r²SCAN run on K2ZrTeO6 (Fm-3m) (remark: without LO-TO splitting) finished: highest zone-center phonon frequency = 838 cm-1
PET-OMat-S (machine-learned potential) run on Cs3Au2Br (Immm), at p = 4 GPa (remark: doubtful: it relaxed to a cell whose proportions differ from the given one's by over 8%; without LO-TO splitting) finished: highest zone-center phonon frequency = 118 cm-1
GGA-PBEsol run on NbMn4Al (F-43m) (remark: without LO-TO splitting) finished: highest zone-center phonon frequency = 387 cm-1
GAM run on chalcopyrite CdGeAs2 (I-42d), -3% uniaxial strain along [110] (remark: without LO-TO splitting) finished: highest zone-center phonon frequency = 240 cm-1; vs measured: unstrained CdGeAs2 (I-42d): highest zone-centre phonon = 273.7 cm⁻¹ (room-temperature micro-Raman)
r²SCAN run on Y8Si5C (I-4), (001)-plane biaxial strain: +2.4%, cell clamped out of plane (remark: without LO-TO splitting) finished: highest zone-center phonon frequency = 342 cm-1
r²SCAN run on ordered Cs0.25Rb0.25K0.5CdAs (C2/m), under uniaxial strain of +2.4% in the [001] direction (remark: without LO-TO splitting) finished: highest zone-center phonon frequency = 195 cm-1
LDA run on LiAuH2 (R-3m), under uniaxial strain of -3% in the [11-20] direction (remark: without LO-TO splitting) finished: highest zone-center phonon frequency = 2007 cm-1
GGA-PBEsol run on ordered Cd0.2Zn0.8Se0.8Te0.2 (Cm), cell parameters taken from MgZn4Se4Te (remark: without LO-TO splitting) finished: highest zone-center phonon frequency = 225 cm-1
r2SCAN+D4 run on AlGa2PAs2 (I-4m2) (remark: without LO-TO splitting) finished: highest zone-center phonon frequency = 400 cm-1
MACE-MPA-0 (machine-learned potential) run on Na2ZnSnTe4 (I-4) (remark: without LO-TO splitting) finished: highest zone-center phonon frequency = 174 cm-1
PET-OMAD-S+D3(BJ) (machine-learned potential) run on ordered AuGa0.5Al0.5Se2 (I-42m) (remark: without LO-TO splitting) finished: highest zone-center phonon frequency = 346 cm-1
r²SCAN run on In5GaP5Sb (Pmm2) (remark: without LO-TO splitting) finished: highest zone-center phonon frequency = 335 cm-1
GGA-PBEsol run on ordered AlP0.25As0.5Sb0.25 (P-42m), under uniaxial strain of +1.2% in the [110] direction (remark: without LO-TO splitting) finished: highest zone-center phonon frequency = 387 cm-1
r²SCAN run on SrFePtP2 (I-4m2) (remark: without LO-TO splitting) finished: highest zone-center phonon frequency = 399 cm-1
HSEsol run on GaBP2 (P3m1) (remark: without LO-TO splitting) finished: highest zone-center phonon frequency = 766 cm-1
PET-OMAD-S (machine-learned potential) run on Rb4HCl2Br (P2/m), [100] axis strained by +1%, remaining dimensions unchanged (remark: without LO-TO splitting) finished: highest zone-center phonon frequency = 451 cm-1
PET-OMAD-S (machine-learned potential) run on ZnAlBiS (R3m) (remark: without LO-TO splitting) finished: highest zone-center phonon frequency = 402 cm-1
SevenNet-0 (machine-learned potential) run on CaZrN2 (R-3m), at p = 8 GPa (remark: without LO-TO splitting) finished: highest zone-center phonon frequency = 592 cm-1
MACE-MPA-0 (machine-learned potential) run on In4Al3As2Sb5 (R3m), under uniaxial strain of +2% in the [0001] direction (remark: without LO-TO splitting) finished: highest zone-center phonon frequency = 302 cm-1
r²SCAN run on ordered In0.75Al0.25P0.75Sb0.25 (R3m), [0001], [11-20] shear strain component = +1.12% (remark: without LO-TO splitting) finished: highest zone-center phonon frequency = 351 cm-1
HSE06 run on ordered Cd0.2Zn0.8Se0.4Te0.6 (R3m), [1-100] axis strained by +2%, remaining dimensions unchanged (remark: without LO-TO splitting) finished: highest zone-center phonon frequency = 219 cm-1
MACE-MPA-0 (machine-learned potential) run on MgNi2Al (P4/mmm), +2.25% uniaxial strain along [110], other dimensions held (remark: without LO-TO splitting) finished: highest zone-center phonon frequency = 292 cm-1
N12 run on C (Fd-3m), +3.38% shear strain between [001] and [110] (remark: without LO-TO splitting) finished: highest zone-center phonon frequency = 1335 cm-1; vs measured: unstrained C (diamond, Fd-3m): highest zone-centre phonon = 1332 cm⁻¹ (single crystal, T2g, Raman)
LDA run on ZnGa2SnN4 (I-4) (remark: without LO-TO splitting) finished: highest zone-center phonon frequency = 666 cm-1
SevenNet-l3i5 (machine-learned potential) run on BaCoSiO6 (P312), cell parameters taken from BaIrSiO6 (remark: without LO-TO splitting) finished: highest zone-center phonon frequency = 580 cm-1
rVV10 run on Ga3BiSe4Te2 (Cm), cell parameters taken from BiSb3Se4Te2 (remark: without LO-TO splitting) finished: highest zone-center phonon frequency = 227 cm-1
MACE-MPA-0 (machine-learned potential) run on TaO (tantalum(II) oxide) (R-3m), at p = 8 GPa (remark: without LO-TO splitting) finished: highest zone-center phonon frequency = 374 cm-1
rVV10 run on Sn3SSe5 (P3m1) (remark: without LO-TO splitting) finished: highest zone-center phonon frequency = 280 cm-1
GGA-PBEsol run on Ru2CdAl3 (Cmmm) (remark: without LO-TO splitting) finished: highest zone-center phonon frequency = 356 cm-1
SevenNet-0 (machine-learned potential) run on La6As3P (Cm), +0.5% uniaxial strain along [100] (remark: without LO-TO splitting) finished: highest zone-center phonon frequency = 223 cm-1
MACE-MPA-0 (machine-learned potential) run on TiNb2Au9 (P-3m1) (remark: without LO-TO splitting) finished: highest zone-center phonon frequency = 139 cm-1
PET-OMAD-S (machine-learned potential) run on TaZrSi (Fmmm) (remark: without LO-TO splitting) finished: highest zone-center phonon frequency = 386 cm-1